According to r²SCAN, Na2AuIn (F-43m) has a density of 6.94 g/cm³, an energy above competing phases of 48 meV/atom, a cohesive energy of 2.28 eV/atom and a states at Fermi level of 0.38 per eV per atom.
At the r²SCAN+D4 level, TeCl2F2 (P-421m) shows a density of 3.45 g/cm³ and an energy above competing phases of 34 meV/atom.
At the r²SCAN+rVV10 level, Pd2TeCl2 (Ibam) shows a density of 5.46 g/cm³, an energy above competing phases of 40 meV/atom and a cohesive energy of 3.36 eV/atom.
According to r²SCAN, Zr3Zn (I4/mmm) has a density of 6.85 g/cm³, an energy above competing phases of 45 meV/atom, a cohesive energy of 4.75 eV/atom and a states at Fermi level of 0.53 per eV per atom.
According to r²SCAN, Ti2GeN (P63/mmc) has a density of 5.90 g/cm³ and a states at Fermi level of 0.49 per eV per atom.
At the r²SCAN level, barium monoxide (R3m) shows a density of 5.74 g/cm³, an energy above competing phases of 47 meV/atom and a cohesive energy of 5.15 eV/atom. In experiments on BaO (Fm-3m), the cohesive energy is 5.04 eV per atom (with the zero-point motion left in, extrapolated to 0 K, from enthalpies of formation and atomisation). In experiments on BaO (rock salt, Fm-3m), the density is 6.001 g/cm³ (296 K, X-ray density).
At the r²SCAN level, delafossite CuScO2 (R-3m) shows a density of 4.59 g/cm³, an energy above competing phases of 10 meV/atom and a cohesive energy of 5.99 eV/atom.
At the r²SCAN level, Ni3HgSnS2 (R-3m) shows a density of 8.17 g/cm³, an energy above competing phases of -12 meV/atom, a cohesive energy of 3.73 eV/atom and a states at Fermi level of 0.39 per eV per atom.
At the LDA level, NaBi2H2I (P-3m1) shows a density of 6.03 g/cm³ and a states at Fermi level of 0.02 per eV per atom.
According to r²SCAN+rVV10, RhAu3Sn4 (P-3m1) has a density of 11.34 g/cm³, an energy above competing phases of 3 meV/atom, a cohesive energy of 4.13 eV/atom and a states at Fermi level of 0.30 per eV per atom.
At the r²SCAN+rVV10 level, ZrMoTe4 (P2/m) shows a density of 6.74 g/cm³, an energy above competing phases of 113 meV/atom, a cohesive energy of 4.23 eV/atom and a states at Fermi level of 0.45 per eV per atom.
At the r²SCAN level, ZrNiIr2 (P4/mmm) shows a density of 15.08 g/cm³, an energy above competing phases of 19 meV/atom, a cohesive energy of 6.81 eV/atom and a states at Fermi level of 0.70 per eV per atom.